Within DFT (r2SCAN), orthorhombic perovskite SmScO₃ is found to have an optical dielectric constant of 4.47, a lattice contribution to the static dielectric constant of 19.4, a refr. index of 2.11, a n_max − n_min of 0.057, an electronic zero-frequency reflectivity R(0) of 0.128 and an electronic polarisability of 8.12 Å³ per formula unit. In experiments on SmScO3 (Pnma), the refractive index is 2.07 (film, ellipsometry at 400 nm).

trigonal Sr₃Ga₃SbSi₂O₁₄ (space group P321) was studied in hybrid DFT (HSE06), where its optical dielectric constant equals 3.00, its refr. index equals 1.73, its n_max − n_min equals 0.024, its electronic zero-frequency reflectivity R(0) equals 0.072 and its electronic polarisability equals 28.9 Å³ per formula unit.

Within hybrid DFT (HSE06), orthorhombic Cd₄Se₃S (space group Pmn2₁) is found to have an optical dielectric constant of 5.75, a refr. index of 2.40, a n_max − n_min of 0.018, an electronic zero-frequency reflectivity R(0) of 0.169 and an electronic polarisability of 32.2 Å³ per formula unit. Experiment gives CdSe0.75S0.25 (alloy, P63mc) a refractive index of 2.38 (film, transmission).

orthorhombic SnO (space group Pmn2₁) was studied in hybrid DFT (HSE06), where its optical dielectric constant equals 6.12, its refr. index equals 2.47, its n_max − n_min equals 0.355, its electronic zero-frequency reflectivity R(0) equals 0.180 and its electronic polarisability equals 5.73 Å³ per formula unit. Experimentally, SnO (P4/nmm) has a refractive index of 2.78 (at 589 nm).

monoclinic CaLaMgTaO₆ (space group Pc) was studied in hybrid DFT (HSE06), where its optical dielectric constant equals 3.94, its refr. index equals 1.99, its n_max − n_min equals 0.025, its electronic zero-frequency reflectivity R(0) equals 0.109 and its electronic polarisability equals 14.6 Å³ per formula unit.

monoclinic Ba₂LaBiO₆ (space group C2/m) was studied in hybrid DFT (HSE06), where its optical dielectric constant equals 4.15, its refr. index equals 2.04, its n_max − n_min equals 0.021, its electronic zero-frequency reflectivity R(0) equals 0.117 and its electronic polarisability equals 20.8 Å³ per formula unit.

Within r²SCAN and r²SCAN+rVV10, monoclinic InSn(BF₄)F₂ (space group C2) (remark: has imaginary modes) is found to have an optical dielectric constant of 2.53, a refr. index of 1.59, a n_max − n_min of 0.060, an electronic zero-frequency reflectivity R(0) of 0.052, an electronic polarisability of 14.0 Å³ per formula unit and a highest polar longitudinal optical phonon frequency of 1128 cm⁻¹.

CuAu-ordered Ga2SbAs (space group P-4m2) was studied in r²SCAN and r²SCAN+rVV10, where its optical dielectric constant equals 14.2, its lattice contribution to the static dielectric constant equals 1.66, its refr. index equals 3.77, its n_max − n_min equals 0.024, its electronic zero-frequency reflectivity R(0) equals 0.338 and its electronic polarisability equals 19.8 Å³ per formula unit.

Within r²SCAN+U and HSE06, triclinic KMnPO₄ (space group P1̄) is found to have an optical dielectric constant of 2.46, a lattice contribution to the static dielectric constant of 4.91, a refr. index of 1.57, a n_max − n_min of 0.025, an electronic zero-frequency reflectivity R(0) of 0.049 and an electronic polarisability of 8.21 Å³ per formula unit.

Within hybrid DFT (HSE06), orthorhombic Ga₂SnSe₄ (space group Cccm) is found to have an optical dielectric constant of 9.20, a refr. index of 3.03, a n_max − n_min of 0.096, an electronic zero-frequency reflectivity R(0) of 0.254 and an electronic polarisability of 31.0 Å³ per formula unit.

Within hybrid DFT (HSE06), monoclinic NaNbO₂F₂ (space group P2₁/c) is found to have an optical dielectric constant of 3.05, a refr. index of 1.75, a n_max − n_min of 0.259, an electronic zero-frequency reflectivity R(0) of 0.074 and an electronic polarisability of 7.72 Å³ per formula unit.

orthorhombic Sr₂ZnBiSb (space group Cmc2₁) was studied in r²SCAN and r²SCAN+rVV10, where its optical dielectric constant equals 11.8, its lattice contribution to the static dielectric constant equals 6.57, its refr. index equals 3.43, its n_max − n_min equals 0.109, its electronic zero-frequency reflectivity R(0) equals 0.301 and its electronic polarisability equals 30.2 Å³ per formula unit.

monoclinic K₂S₂O₇ (space group C2/c) was studied in hybrid DFT (HSE06), where its optical dielectric constant equals 2.22, its refr. index equals 1.49, its n_max − n_min equals 0.037, its electronic zero-frequency reflectivity R(0) equals 0.039 and its electronic polarisability equals 11.3 Å³ per formula unit.

Within hybrid DFT (HSE06), beta-ZnP₂O₆ is found to have an optical dielectric constant of 2.41, a refr. index of 1.55, a n_max − n_min of 0.006, an electronic zero-frequency reflectivity R(0) of 0.047 and an electronic polarisability of 9.12 Å³ per formula unit. As measured, ZnP2O6 (amorphous) has a refractive index of 1.526 (at 546.1 nm).

Within hybrid DFT (HSE06), Li2Cu5Si4O14 (space group P-1) is found to have an optical dielectric constant of 3.20, a refr. index of 1.79, a n_max − n_min of 0.151, an electronic zero-frequency reflectivity R(0) of 0.080 and an electronic polarisability of 27.3 Å³ per formula unit.

Within hybrid DFT (HSE06), triclinic NaPr(SeO₄)₂ (space group P1̄) is found to have an optical dielectric constant of 2.82, a refr. index of 1.68, a n_max − n_min of 0.061, an electronic zero-frequency reflectivity R(0) of 0.064 and an electronic polarisability of 15.4 Å³ per formula unit.

Within hybrid DFT (HSE06), La2MgPdO6 (space group P21/c) is found to have an optical dielectric constant of 5.00, a refr. index of 2.24, a n_max − n_min of 0.025, an electronic zero-frequency reflectivity R(0) of 0.146 and an electronic polarisability of 16.8 Å³ per formula unit.

fergusonite HoNbO₄ was studied in hybrid DFT (HSE06), where its optical dielectric constant equals 4.28, its refr. index equals 2.07, its n_max − n_min equals 0.104, its electronic zero-frequency reflectivity R(0) equals 0.121 and its electronic polarisability equals 9.07 Å³ per formula unit.

double perovskite Ba₂HoSbO₆ was studied in DFT (r2SCAN), where its optical dielectric constant equals 3.97, its lattice contribution to the static dielectric constant equals 17.1, its refr. index equals 1.99, its n_max − n_min equals 0.000, its electronic zero-frequency reflectivity R(0) equals 0.110 and its electronic polarisability equals 17.7 Å³ per formula unit.

monoclinic BiGaHfO₅ (space group C2/c) was studied in hybrid DFT (HSE06), where its optical dielectric constant equals 4.61, its refr. index equals 2.15, its n_max − n_min equals 0.137, its electronic zero-frequency reflectivity R(0) equals 0.133 and its electronic polarisability equals 14.2 Å³ per formula unit.

Within DFT (r2SCAN), monoclinic Ge₂Ta₂O₈(SO₄) (space group Cc) is found to have an optical dielectric constant of 3.06, a lattice contribution to the static dielectric constant of 6.62, a refr. index of 1.75, a n_max − n_min of 0.042, an electronic zero-frequency reflectivity R(0) of 0.074 and an electronic polarisability of 25.7 Å³ per formula unit.

Within r²SCAN+U and HSE06, orthorhombic Mg₂VO₃ (space group Immm) is found to have an optical dielectric constant of 3.69, a lattice contribution to the static dielectric constant of 5.62, a refr. index of 1.92, a n_max − n_min of 0.100, an electronic zero-frequency reflectivity R(0) of 0.099 and an electronic polarisability of 6.48 Å³ per formula unit.

Within DFT (r2SCAN), Aurivillius-phase BaBi₂Nb₂O₉ (remark: has imaginary modes) is found to have an optical dielectric constant of 5.98, a refr. index of 2.45, a n_max − n_min of 0.109, an electronic zero-frequency reflectivity R(0) of 0.176, an electronic polarisability of 28.6 Å³ per formula unit and a highest polar longitudinal optical phonon frequency of 794 cm⁻¹.

half-Heusler HfIrSb (space group F-43m) was studied in hybrid DFT (HSE06), where its optical dielectric constant equals 13.3, its refr. index equals 3.65, its n_max − n_min equals 0.000, its electronic zero-frequency reflectivity R(0) equals 0.325 and its electronic polarisability equals 12.0 Å³ per formula unit.